First-principles data

chalcopyrite CuAlS2 was studied in DFT (LDA), where its V/N equals 17.6 A^3/atom. Measurements on it find a volume of 18.57 Å³/atom (diffraction).

Within hybrid DFT (HSE06), AgTlSe (Pnma, No. 62) (-1.6% biaxial strain in the (010) plane) is found to have a longest Ag bond length in the first coordination shell of 2.936 Å and a strain along the (010) plane normal of 1.797 %.

NbAs2 (C2/m) (+1% biaxial strain in the (001) plane) was studied in optPBE-vdW, where its strain energy equals 2.835 meV per atom and its mean in-plane stress σ∥ (positive = tensile) equals 2.475 GPa.

LaPdZnSi2 (I-4m2) was studied in r2SCAN+SOC, where its electronic density of states near the Fermi level (within about 0.2 eV) equals 0.240 states/eV per atom.